Calculated properties

According to DFT (LDA), substitutional gallium on the magnesium site (Ga_Mg) (site 2 of 2) in rhombohedral Mg₂ZnWO₆ (R3) (1/8 substitution) (remark: doubtful) has a net μ_spin per cell of 0.001 μB and a largest local magnetic moment (spin contribution) of 0.000 μB.
At the MS-B86bl level, a neutral xenon interstitial (Xeᵢ) in monoclinic K₂CdPbO₄ (P2/m) (32-atom host supercell, chemical potentials taken from the elemental phases) (remark: doubtful: it includes the strain energy of another functional's geometry) shows an E_f of 6.79 eV.
According to hybrid DFT (HSE06), a neutral C interstitial in MgLaSn (P63/mmc) (36-atom cell, from the pure elements) (remark: doubtful: it includes the strain energy of another functional's geometry) has an E_f of 1.89 eV.
According to hybrid DFT (HSE06), monoclinic Li₃SbNi₂O₆ (C2/m) has an a-axis lattice constant of 5.173 Å, a b-axis lattice constant of 8.951 Å, a cell parameter along the c axis of 5.137 Å, a crystallographic density Dx of 5.279 g cm⁻³, a mean NN distance of 2.036 Å and a β (conventional cell) of 109.7 °. Experimentally, it has a = 5.183, b = 8.968, c = 5.158 Å (powder, X-ray diffraction, on the paper's own axes).
At the DFT-PBEsol level, the (100) surface plane of tetragonal BaAg₂BiAs (P4/nmm) (d_slab = 7.0 Å) shows an E_vac − EF of 4.15 eV.
According to DFT (r2SCAN), Nb4VTl (Amm2) has a V/N of 17.9 Å³/atom.
According to GFN1-xTB (tight binding), monoclinic ordered Ge₃.₅Si₁.₅C₂ (Cm) has a density of states within about 0.4 eV of the Fermi energy of 0.130 states/eV per atom.
At the DFT-PBEsol level, the (112̄0) surface plane of rhombohedral Zr₂TiVC₄ (R3m) (d_slab = 4.7 Å) shows an E_vac − EF of 3.80 eV.